DFT results

LDA predicts that SrLaAg2Si2 (P-3m1) has an electronic density of states near the Fermi level (within about 0.2 eV) of 0.529 states/eV per atom. HSE06 predicts that wolframite-type GaTaO₄ (No. 13) (ε_biax = +2.4% in the (001) plane, all other strains zero) has an average nearest-neighbor distance of 1.947 angstrom, a min. Ta–1NN distance of 1.915 angstrom and a maximum distance from Ta to its first-shell neighbors of 2.158 angstrom. PET-OMat-S (machine-learned potential) gives Al₂Ga₂NAs₃ (No. 25) a volume per atom of 19.8 A^3/atom. HSE06 gives SrO2 (Cmcm) a calculated bandgap of 4.45 eV. PBEsol gives PbHg₂ZnTe₄ (lead mercury zinc telluride) (No. 115) a volume per atom of 35.4 A^3/atom. MS0 gives intermetallic NbAgCo₃Ni (No. 160) (-0.75% (0001) biaxial strain) an electronic density of states near the Fermi level (within about 0.2 eV) of 0.551 states/eV per atom, a spin polarization P close to the Fermi level of 3.43 % and a maximum local spin moment of 1.394 Bohr magnetons. PBE0+SOC predicts that Mg₂Cd₂ZnS₅ (magnesium cadmium zinc sulfide) (No. 8) has a calculated bandgap of 3.73 eV. PBEsol predicts that Cu₂ZrAs₂ (copper zirconium arsenide) (No. 164) has a volume per atom of 16.7 A^3/atom. PBEsol predicts that TiAg (Pmma) has a magnetization M of 0.22 μB/atom. MACE-MPA-0+D3(BJ) (machine-learned potential) gives AgAlTe₂ (silver aluminum telluride) (No. 156) a volume per atom of 26.3 A^3/atom. In experiments on AgAlTe2 (I-42d), the volume is 29.31 Å³/atom (diffraction). r²SCAN predicts that Fr₂NbSeICl₄ (No. 107) has an effective mass of electrons of 2.69 m_e. LDA predicts that Ge₃Pb₅ (No. 160) has an electronic density of states near the Fermi level (within about 0.2 eV) of 0.229 states/eV per atom. PET-OMat-S (machine-learned potential) predicts that ZrGe₃Si₂N₈ (No. 166) has a lowest zone-center optical phonon frequency (negative if imaginary) of 82.50 1/cm, a lattice thermal conductivity at 300 K, averaged over x, y and z of 4.781 W/m-K, a lattice thermal conductivity perpendicular to the c axis at 300 K of 3.726 W/m-K, a κL along the c axis at 300 K of 6.892 W/m-K and a κl,avg (300 K, no isotope scattering) of 4.869 W/m-K. PET-OMat-S (machine-learned potential) predicts that GdGa3O6 (R3) (+2.4% uniaxial strain along [0001]) (remark: without LO-TO splitting) has a highest Γ-point phonon frequency of 620 1/cm. HISS predicts that Pb₂CaMoO₆ (lead calcium molybdenum oxide) (No. 12) has a calculated lowest direct band-gap energy E_dir of 3.377 eV, a directionally averaged hole effective mass (harmonic mean) of 0.651 m_e, a G_Hill of 43.82 GPa, a Hill-averaged Young's modulus of 115.0 GPa, a polycrystalline Poisson's ratio ν (Hill average) of 0.313 and a longitudinal wave speed cL in a polycrystal of 4.581 km s⁻¹. AM05 gives Y₂GaSi₂ (yttrium gallium silicide) (No. 12) an electronic density of states near the Fermi level (within about 0.4 eV) of 0.478 states/eV per atom. HSE06 gives Hf₃ZrTi₂Au₃Cu₃ (No. 35) an electronic density of states near the Fermi level (within about 0.4 eV) of 0.424 states/eV per atom. LDA predicts that half-Heusler LiCaP has a lowest zone-center optical phonon frequency (negative if imaginary) of 282.5 1/cm. PBEsol gives ZrCuGe₂ (zirconium copper germanide) (No. 129) an electronic density of states near the Fermi level (within about 0.2 eV) of 0.419 states/eV per atom. r²SCAN predicts that Hf2NbSb (P4/mmm) has an electron-phonon resistivity at 300 K of 24.5 μΩ·cm. SevenNet-l3i5 (machine-learned potential) gives Ti2RuNiAl2 (P-6m2) an elastic constant C44 of 18.02 GPa, a polycrystalline Poisson's ratio ν (Hill average) of 0.448, a longitudinal wave speed cL in a polycrystal of 5.549 km s⁻¹, an aggregate shear-wave velocity VS of 1.711 km s⁻¹ and a θD from elastic constants of 238.4 K. HSE06+BSE gives ferroelectric LiTaO₃ (No. 161) (5 GPa) a ground-state direct-exciton binding energy of 0.553 eV, an energy of the lowest optically active exciton of 5.163 eV and an index of refraction at 589 nm (excitons included) of 2.287. In the lab, LiTaO3 (trigonal, R3c) at ambient pressure shows a refractive index of 2.176 (at 633 nm). r²SCAN predicts that InAl₃N₄ (indium aluminum nitride) (No. 6) (-1% (010) biaxial strain) has a maximum distance from N to its first-shell neighbors of 2.148 angstrom and a strain perpendicular to the (010) plane of 0.691 %. PBEsol gives Zr4AlC2As (P-6m2) an elastic constant C33 of 244.7 GPa, an elastic constant C44 of 108.6 GPa, a polycrystalline Poisson's ratio ν (Hill average) of 0.252, a longitudinal wave speed cL in a polycrystal of 6.488 km s⁻¹, an aggregate shear-wave velocity VS of 3.738 km s⁻¹ and a θD from elastic constants of 485.2 K.